With r²SCAN, we obtain for rhombohedral Li2ZrTeO6 [#146] a unit cell dimension a of 5.159 Å and a c-axis lattice parameter of 13.90 Å. In experiments on it, a = 5.173, c = 13.851 Å (diffraction).

With GGA-PBE, we obtain for nitrogen substituting for carbon (N(C)) in rhombohedral Pb2CGe [#160] (1 in 7) a unit cell dimension a of 4.134 Å, a c-axis lattice parameter of 21.27 Å, a ⟨d⟩ from the doped site to its 4 NNs of 2.440 Å and a ΔV_atom/V_atom of 0.556 %.

With PBE+D3(BJ), we obtain for selenium substituting for sulfur (Se(S)) (site 4 of 4) in orthorhombic Mo3ReS8 [#25] (1 in 16) a unit cell dimension a of 3.143 Å, a b-axis lattice constant of 12.13 Å, a c-axis lattice parameter of 5.464 Å, a ⟨d⟩ from the doped site to its 3 NNs of 2.522 Å and a ΔV_atom/V_atom of 1.239 %.

With GGA-PBE, we obtain for Al substituting for Pt in Na2PtO3 [Fddd] (1 in 4) a unit cell dimension a of 6.452 Å, a b-axis lattice constant of 9.006 Å, a c-axis lattice parameter of 18.73 Å, a ⟨d⟩ from the doped site to its 6 NNs of 1.982 Å and a ΔV_atom/V_atom of -2.450 %.

With GGA-PBEsol, we obtain for Br substituting for Te in TaTeF2 [P4/mmm] (1 in 8) a unit cell dimension a of 4.055 Å, a c-axis lattice parameter of 5.301 Å, a ⟨d⟩ from the doped site to its 2 NNs of 2.684 Å and a ΔV_atom/V_atom of -0.490 %.

Calculations on triclinic Hf6Zr8ON13 [#2] with r²SCAN yield a unit cell dimension a of 6.431 Å, a b-axis lattice constant of 7.210 Å and a c-axis lattice parameter of 8.553 Å.

With GGA-PBE, we obtain for fcc Ti a unit cell dimension a of 4.109 Å, a crystal density of 4.584 g/cm^3, an average nearest-neighbor distance of 2.905 Å and a shortest interatomic distance d_min of 2.905 Å. As measured, Ti (fcc, Fm-3m) has a = 4.02 Å (film, nanostructure, nanocrystalline, initial growth stage, ion-beam sputtered). As measured, Ti (hcp, P63/mmc) has a density of 4.507 g/cm³ (293 K).

With GGA-PBEsol, we obtain for rhombohedral ScInGa2O6 [#146] a unit cell dimension a of 5.193 Å, a c-axis lattice parameter of 14.04 Å, a crystal density of 6.008 g/cm^3, an average nearest-neighbor distance of 1.977 Å and an avg. distance from Ga to its 6 NNs of 2.013 Å.

With GGA-PBEsol, we obtain for GaAlN2 [C222] (under -1.5% of biaxial strain in the (110) plane ({100} on the underlying cubic axes)) a unit cell dimension a of 4.377 Å, a b-axis lattice constant of 4.514 Å and a c-axis lattice parameter of 4.356 Å.

Calculations on phosphorus substituting for sulfur (P(S)) (site 3 of 5) in trigonal Zn6S5Se [#156] (1 in 20) with GGA-PBEsol yield a unit cell dimension a of 3.811 Å, a c-axis lattice parameter of 18.84 Å, a ⟨d⟩ from the doped site to its 4 NNs of 2.288 Å and a ΔV_atom/V_atom of 0.300 %.

Calculations on Co substituting for Ni in pyrite-type NiS2 [Pa-3] (1 in 8) with GGA-PBEsol yield a unit cell dimension a of 5.504 Å, a ⟨d⟩ from the doped site to its 6 NNs of 2.265 Å and a ΔV_atom/V_atom of -0.895 %.

With LDA, we obtain for cubic ZnIn2S4 [#227] a unit cell dimension a of 10.49 Å. Measurements on it find a = 10.622 Å.

With GGA-PBEsol, we obtain for N substituting for O (site 4 of 4) in GeC3O8 [C2] (12.5% N) a unit cell dimension a of 5.866 Å, a b-axis lattice constant of 5.829 Å, a c-axis lattice parameter of 6.214 Å, a mean dopant–nearest-neighbour distance of 1.457 Å and a ΔV_atom/V_atom of -0.218 %.

Calculations on chalcopyrite AgGaSe2 [#122] with GGA-PBEsol yield a unit cell dimension a of 5.916 Å, a c-axis lattice parameter of 11.10 Å, a crystal density of 5.735 g/cm^3, an average nearest-neighbor distance of 2.469 Å and an avg. distance from Ag to its 4 NNs of 2.601 Å. Experiment gives AgGaSe2 (I-42d) a = 5.97 Å (chalcopyrite, X-ray diffraction) and a density of 5.7 g/cm³ (chalcopyrite, 298 K).

With GGA-PBEsol, we obtain for fluorine substituting for oxygen (F(O)) (site 1 of 2) in monoclinic ScCu2InO4 [#12] (under -0.75% of biaxial strain in the (001) plane (on the ordered crystal's own axes), 1 in 16) a unit cell dimension a of 11.47 Å, a b-axis lattice constant of 3.229 Å, a c-axis lattice parameter of 5.767 Å, a mean dopant–nearest-neighbour distance of 1.923 Å and a ΔV_atom/V_atom of 1.402 %.

With GGA-PBEsol, we obtain for rhombohedral AuAlTe2 [#160] a unit cell dimension a of 4.461 Å, a c-axis lattice parameter of 21.00 Å, a crystal density of 6.595 g/cm^3, an average nearest-neighbor distance of 2.637 Å and a shortest interatomic distance d_min of 2.571 Å.

With r²SCAN, we obtain for trigonal Sn5SiC6 [#157] a unit cell dimension a of 6.030 Å and a c-axis lattice parameter of 5.698 Å.

With r²SCAN, we obtain for Heusler LiAg2Sn a unit cell dimension a of 6.623 Å. In the lab, it shows a = 6.592 Å (293 K, diffraction).

Calculations on a sheet of VSnS2Se2 with GGA-PBE yield a unit cell dimension a of 3.471 Å, a b-axis lattice constant of 6.509 Å, an average nearest-neighbor distance of 2.484 Å, a thickness d from the bottommost to the topmost atom of 3.261 Å and an avg. distance from Sn to its 6 NNs of 2.688 Å.

With r²SCAN, we obtain for monoclinic NiWO4 (remark: not the ground state) a unit cell dimension a of 4.583 Å, a b-axis lattice constant of 5.661 Å and a c-axis lattice parameter of 4.903 Å. In the lab, it shows a = 4.599, c = 4.907 Å (monoclinic wolframite, diffraction, on the paper's own axes).

With GGA-PBEsol, we obtain for F substituting for H (14-fold site) in La2H5 [I41/amd] (10% F) a unit cell dimension a of 5.510 Å, a c-axis lattice parameter of 11.28 Å, a ⟨d⟩ from the doped site to its 14 NNs of 2.625 Å and a ΔV_atom/V_atom of 0.369 %.

With r²SCAN, we obtain for cubic CaTe2 [#205] a unit cell dimension a of 7.581 Å.

Calculations on carbon substituting for nitrogen (C(N)) (next to 3 Ga and 1 In) in trigonal InGa3Al2N6 [#156] (1 in 18) with GGA-PBEsol yield a unit cell dimension a of 3.201 Å, a c-axis lattice parameter of 15.89 Å, a ⟨d⟩ from the doped site to its 4 NNs of 2.005 Å and a ΔV_atom/V_atom of 0.264 %.

With GGA-PBE, we obtain for trigonal SnSi2Ge3 [#156] a unit cell dimension a of 4.107 Å and a c-axis lattice parameter of 10.09 Å.